Computed values

At the r2SCAN level, GeSiO4 [Cmmm] (temperature: 300, grain: 20) shows a lattice thermal conductivity along c at 300 K by the Boltzmann equation in r2SCAN of 68.04 W/(m K).

According to r2SCAN, MgAs2O6 [P-31m] (temperature: 300) has a lattice thermal conductivity along c at 300 K by the Boltzmann equation in r2SCAN of 9.36 W/(m K).

At the r2SCAN level, spinel magnesium cobaltite (temperature: 300, grain: 1000) shows a lattice thermal conductivity along c at 300 K by the Boltzmann equation in r2SCAN of 64.30 W/(m K).

According to r2SCAN, WInCsO4BrCl [C2/m] (temperature: 300) has a lattice thermal conductivity along c at 300 K by the Boltzmann equation in r2SCAN of 0.41 W/(m K).

According to r2SCAN, Ga2ZnON2 [P3m1] (temperature: 300) has a lattice thermal conductivity along c at 300 K by the Boltzmann equation in r2SCAN of 28.45 W/(m K).

According to r2SCAN, B1 lanthanum phosphide (temperature: 300) has a lattice thermal conductivity along c at 300 K by the Boltzmann equation in r2SCAN of 13.27 W/(m K).

At the r2SCAN+rVV10 level, InSbSi2Te6 [R3] (temperature: 300) shows a lattice thermal conductivity along c at 300 K by the Boltzmann equation in r2SCAN of 0.73 W/(m K).

At the r2SCAN level, zinc-blende ZnS [F-43m] (temperature: 300) shows a lattice thermal conductivity along c at 300 K by the Boltzmann equation in r2SCAN of 35.91 W/(m K). Experiment gives it a thermal conductivity of 0.27 W/(cm K) (cubic, 300 K).

According to r2SCAN+rVV10, Sn2InAuZn2Te8 [P-4] (temperature: 300) has a lattice thermal conductivity along c at 300 K by the Boltzmann equation in r2SCAN of 0.78 W/(m K).

According to r2SCAN+rVV10, GaAgK2As2 [Ibam] (temperature: 300) has a lattice thermal conductivity along c at 300 K by the Boltzmann equation in r2SCAN of 1.05 W/(m K).

At the r2SCAN+rVV10 level, SnONH [C2/m] (temperature: 300) shows a lattice thermal conductivity along c at 300 K by the Boltzmann equation in r2SCAN of 50.07 W/(m K).

At the r2SCAN level, Ga2BeO4 [P21/m] (temperature: 300) shows a lattice thermal conductivity along c at 300 K by the Boltzmann equation in r2SCAN of 14.61 W/(m K).

At the r2SCAN level, ScSbO4 [I41md] (temperature: 300) shows a lattice thermal conductivity along c at 300 K by the Boltzmann equation in r2SCAN of 22.06 W/(m K) and a ratio of the lattice thermal conductivity to the linear expansion at 300 K in r2SCAN of 5.21 MW/m.

According to r2SCAN, aluminum nitride [F-43m] (temperature: 300, grain: 2) has a lattice thermal conductivity along c at 300 K by the Boltzmann equation in r2SCAN of 312.70 W/(m K). In the lab, AlN (hexagonal, P63mc) shows a thermal conductivity of 285 W/(m K).

According to r2SCAN, MgAl2O4 [Imma] (temperature: 300, grain: 20) has a lattice thermal conductivity along c at 300 K by the Boltzmann equation in r2SCAN of 47.91 W/(m K). Experimentally, MgAl2O4 (spinel, Fd-3m) has a thermal conductivity of 0.15 W/(cm K) (single crystal, 298 K).

At the r2SCAN level, MoWO6 [R3] (temperature: 300) shows a lattice thermal conductivity along c at 300 K by the Boltzmann equation in r2SCAN of 4.49 W/(m K).

At the r2SCAN level, HfSiO4 [I41/amd] (temperature: 300) shows a lattice thermal conductivity along c at 300 K by the Boltzmann equation in r2SCAN of 22.13 W/(m K) and a ratio of the lattice thermal conductivity to the linear expansion at 300 K in r2SCAN of 7.24 MW/m. Experiment gives it a thermal conductivity of 11 W/(m K) (polycrystal, 295 K).

According to r2SCAN+D4, molybdenum dioxide [P63/mmc] (temperature: 300) has a lattice thermal conductivity along c at 300 K by the Boltzmann equation in r2SCAN of 3.01 W/(m K) and a rise in the lattice thermal conductivity in r2SCAN with dispersion forces at 300 K with one isotope of each element of 17.9 %.

According to r2SCAN, zinc-blende MgSe [F-43m] (temperature: 300) has a lattice thermal conductivity along c at 300 K by the Boltzmann equation in r2SCAN of 26.88 W/(m K).

At the r2SCAN level, CeNiPb [F-43m] (temperature: 300) shows a lattice thermal conductivity along c at 300 K by the Boltzmann equation in r2SCAN of 7.31 W/(m K).

At the r2SCAN level, Ba3GaN3 [P63/m] (temperature: 300) shows a lattice thermal conductivity along c at 300 K by the Boltzmann equation in r2SCAN of 3.25 W/(m K).

At the r2SCAN level, Cs4ZnP2 [R-3m] (temperature: 300) shows a lattice thermal conductivity along c at 300 K by the Boltzmann equation in r2SCAN of 0.53 W/(m K).

According to r2SCAN, Ga2Cd2TlK3Rb2Se8 [P21] (temperature: 300) has a lattice thermal conductivity along c at 300 K by the Boltzmann equation in r2SCAN of 0.23 W/(m K).

At the r2SCAN level, scandium tantalate [I-4m2] (temperature: 300) shows a lattice thermal conductivity along c at 300 K by the Boltzmann equation in r2SCAN of 4.63 W/(m K).